DFT results

DFT (r2SCAN) predicts that ordered Sc0.5In0.5N [Pmmn, No. 59] has a wavenumber of the lowest-lying optical phonon at the Brillouin zone centre (negative if imaginary) of 117.1 cm^-1, a lattice thermal conductivity (κxx + κyy + κzz)/3 at 300 K of 13.09 W m-1 K-1 and an isotopically pure lattice thermal conductivity κ_pure at 300 K, averaged over x, y and z of 13.10 W m-1 K-1. HSE06+D3(BJ) gives PtSnTiS6 [P3m1, No. 156] ([1-100]–[11-20] shear strain: +5.4%) a calculated smallest valence-to-conduction band gap at the same k-point of 0.805 eV, an elastic strain energy of 11.47 meV atom⁻¹ and a shear component of the stress tensor of 3.527 GPa. DFT-PBEsol predicts that TaK3O8 [I-42m, No. 121] has a C33 of 44.60 GPa, a C44 of 11.17 GPa, an isotropic Poisson ratio (VRH) of 0.302, an aggregate compressional wave velocity VP of 3.771 km s⁻¹, a transverse wave speed cT in a polycrystalline solid of 2.007 km s⁻¹ and a θD from elastic constants of 270.8 K. PET-OMat-S (machine-learned potential) gives RhRuHf2 [P4/mmm, No. 123] (remark: without LO-TO splitting) an ω_max(Γ) of 186 cm^-1. DFT (r2SCAN) gives Sn3Pb2Si3 [P3m1] a volume of 30 Å^3/atom. DFT-PBEsol gives BeCd2SSe2 [P3m1, No. 156] a volume of 23 Å^3/atom. DFT (LDA) gives CoZr2 [I4/mmm, No. 139] an E_form of -0.2 eV atom⁻¹. When CoZr2 (I4/mcm) is measured, the formation enthalpy is -79.19 kJ/mol (298 K, direct synthesis calorimetry). PET-OMat-S (machine-learned potential) gives GaNiRuSc [F-43m, No. 216] (remark: without LO-TO splitting) an ω_max(Γ) of 259 cm^-1. DFT (LDA) predicts that Be2PN3 [Cmc21, No. 36] has a direction-averaged hole mass mh (harmonic mean) of 0.967 m_0. DFT-PBEsol gives BaSnS3 [R-3c] a bulk elastic modulus of 63 GPa. DFT-PBEsol gives Al2TlIn2Sb5 [Imm2, No. 44] (at 3 gigapascals) a volume of 31 Å^3/atom. Tersoff (force field) gives BeO [Pm-3n] (at 15 GPa) a volume of 9 Å^3/atom. In the lab, BeO (P63mc) at ambient pressure shows a volume of 6.90 Å³/atom (diffraction). hybrid DFT (HSE06) gives Nb2Ta2Ti [C2/m, No. 12] a density of states within about 0.2 eV of the Fermi energy of 1.098 states/eV per atom. Stillinger-Weber (force field) predicts that Cd4Zn3S5Te2 [R3m] (+1% biaxial strain in the (0001) plane) has an elastic strain energy of 2.277 meV atom⁻¹ and a mean in-plane stress (negative in compression) of 1.448 GPa. HSEsol gives InGaTe2 [P4/mmm] (at 3 GPa) a calculated E_gap of 0.0 eV. DFT (r2SCAN) predicts that Mg2Ge2PN3 [C2, No. 5] has an aggregate compressional wave velocity VP of 7.227 km s⁻¹, a transverse wave speed cT in a polycrystalline solid of 3.981 km s⁻¹ and a θD from elastic constants of 551.2 K.